RuTe2 (Pa-3)
functional: PET-OMAD-S (machine-learned potential)
bulk modulus B: 111 GPa

hexagonal Ag₂O
functional: DFT (PBE)
V/N: 14.7 A^3/atom
experiment: Ag2O (Pn-3m): volume = 17.98 Å³/atom (diffraction)

copper scandium oxide CuScO₂ (R-3m, no. 166), lattice parameters set to CuGaO₂ values
functional: DFT-LDA
bulk modulus B: 243 GPa

AlB₂N₃ (I-4m2, no. 119), -1% biaxial strain parallel to (100)
functional: DFT (PBEsol)
elastic strain energy: 3.675 meV per atom
average in-plane stress (tensile positive): -8.061 GPa

Na₄HCl₃ (Pm-3m, no. 221)
functional: rSCAN
me*: 0.62 mₑ

dolomite CaMgC₂O₆
functional: DFT (PBEsol)
remark: doubtful
hole effective mass mh* harmonically averaged over directions: 3.932 mₑ

strontium zinc nitride Sr₂ZnN₂ (I4/mmm, no. 139), +2.25% biaxial strain parallel to (001)
functional: DFT (PBEsol)
computed minimum direct band gap: 0.820 eV

CdO (Fm-3m), at 2 GPa
functional: r2SCAN meta-GGA
remark: doubtful: the gap is so narrow that the bands may be crossed or inverted
computed energy gap: 0.12 eV
experiment: CdO (Fm-3m): optical gap = 2.3 eV (undoped)

InGaO2 (R-3m)
functional: PET-OMAD-S (machine-learned potential)
remark: without LO-TO splitting
highest Γ-point phonon frequency: 592 1/cm

T2-MgAl₂C₂
functional: PET-OMat-S (machine-learned potential)
V/N: 11.5 A^3/atom
experiment: volume = 11.49 Å³/atom (298 K, diffraction)

fluorite-type PtGa2 (Fm-3m)
functional: DFT (PBE)
elastic stiffness constant C44: 27.62 GPa
ν_VRH: 0.406
vL (polycrystal): 3.681 km/s
S-wave velocity of the polycrystalline material: 1.465 km/s
θD from the mean sound velocity: 188.2 K

K₂O₆BrCl (R3m, no. 160)
functional: DFT-LDA
me*: 0.76 mₑ